HSE06@PBE gives rhombohedral Sn₃SiO₈ [No. 148] ((0001) plane strained biaxially by +0.8%) a computed min. direct gap of 2.904 eV.
DFT-PBEsol predicts that γ′-tetracobalt nitride (collinear AFM, moments changing sign from one (111) plane to the next) has a N(E) within ~0.4 eV of E_F of 1.716 states/eV per atom, a largest local magnetic moment (spin contribution) of 1.903 μB and an energy relative to the ferromagnetically initialized state of 116.1 meV per Co atom. Experimentally, Co4N (Pm-3m) has an ordered moment of 1.75 μB (film, for Co, 17 K, polarised neutron reflectivity at 0.5 T).
DFT (r2SCAN) predicts that monoclinic Cd₃SSe₂ [No. 9] (remark: doubtful: it includes the strain energy of another functional's geometry) has a ΔH_f of -0.76 eV per atom.
DFT (r2SCAN) predicts that tetragonal MgSb₂O₆ (magnesium antimonate) [No. 113] has a ΔH_f of -1.88 eV per atom. Experimentally, MgSb2O6 (P42/mnm) has a formation enthalpy of -1733 kJ/mol (at 298 K, from the Gibbs energy and entropy).